Calculated properties

Formula, Symmetry, Method, Result, lab value
BaO₄Sr₃, "Pm3̄m, No. 221", DFT-r2SCAN, "calculated smallest direct band-gap energy Eg,dir 2.93 eV", -
α-MnMoO₄, -, r2SCAN+U, "calculated smallest direct band-gap energy Eg,dir 2.66 eV", -
ZnMnFe4O8, F-43m, r2SCAN+U, "calculated smallest direct band-gap energy Eg,dir 1.33 eV", -
CuS₃ScSr, "Cmcm, No. 63", DFT-r2SCAN, "calculated smallest direct band-gap energy Eg,dir 1.33 eV", -
Li6Si2O7, P-421m, DFT-r2SCAN, "calculated smallest direct band-gap energy Eg,dir 5.77 eV", -
SrAg2GeS4, I222, DFT-r2SCAN, "calculated smallest direct band-gap energy Eg,dir 1.01 eV", -
AlLa₃S₇Ti, "P6₃, No. 173", DFT-r2SCAN, "calculated smallest direct band-gap energy Eg,dir 0.27 eV", -
double perovskite Gd₂O₆TiZn, -, DFT-r2SCAN, "calculated smallest direct band-gap energy Eg,dir 3.47 eV", "band gap 3.8 eV (powder, diffuse reflectance)"
F₆MoNi, "R3̄, No. 148", r2SCAN+U, "calculated smallest direct band-gap energy Eg,dir 2.00 eV", -
ReTeS, F-43m, DFT-r2SCAN, "calculated smallest direct band-gap energy Eg,dir 0.78 eV; calculated SOC-corrected band gap 0.12 eV", -
MnRh₂S₄, "Fd3̄m, No. 227", DFT-r2SCAN, "calculated smallest direct band-gap energy Eg,dir 0.95 eV", -
LiO₆SbSr₃, "R3̄c, No. 167", DFT-r2SCAN, "calculated smallest direct band-gap energy Eg,dir 4.40 eV; calculated SOC-corrected band gap 4.06 eV", -
Ag₃AsS₄, "I4̄2m, No. 121", DFT-r2SCAN, "calculated smallest direct band-gap energy Eg,dir 0.80 eV", -
elpasolite Cl₆Cs₂KSc, "Fm3̄m, No. 225", r2SCAN+rVV10, "calculated smallest direct band-gap energy Eg,dir 4.56 eV", -
BaCuLaSSe₂, "Cmcm, No. 63", r2SCAN+rVV10, "calculated smallest direct band-gap energy Eg,dir 1.65 eV", -
LaMn₃O₁₂Rh₄, "Im3̄, No. 204", r2SCAN+U, "calculated smallest direct band-gap energy Eg,dir 0.83 eV", -
defect chalcopyrite CdIn2Te4, I-4, r2SCAN+rVV10, "calculated smallest direct band-gap energy Eg,dir 1.34 eV; calculated SOC-corrected band gap 1.07 eV", "smallest direct gap 1.25 eV (293 K, unpolarized, optical absorption), band gap 1.27 eV (optical absorption)"
Na₂PtSe₂, "Cmc2₁, No. 36", DFT-r2SCAN, "calculated smallest direct band-gap energy Eg,dir 1.66 eV; calculated SOC-corrected band gap 1.13 eV", -
ZnSiO3, Pbca, DFT-r2SCAN, "calculated smallest direct band-gap energy Eg,dir 4.20 eV", -
AgF₇Sb, "Pnma, No. 62", DFT-r2SCAN, "calculated smallest direct band-gap energy Eg,dir 1.09 eV; calculated SOC-corrected band gap 0.99 eV", -
As₃BiS₆, "P2₁/m, No. 11", r2SCAN+rVV10, "calculated smallest direct band-gap energy Eg,dir 1.11 eV; calculated SOC-corrected band gap 0.90 eV", -
LiYF4, I41/a, DFT-r2SCAN, "calculated smallest direct band-gap energy Eg,dir 8.96 eV", band gap 10.48 eV
monoclinic LiO₃V, "C2/c, No. 15", DFT-r2SCAN, "calculated smallest direct band-gap energy Eg,dir 3.54 eV", "band gap 3.1 eV (powder, 295 K, diffuse reflectance)"
MnNa₅O₄, "Pmn2₁, No. 31", r2SCAN+U, "calculated smallest direct band-gap energy Eg,dir 1.89 eV", -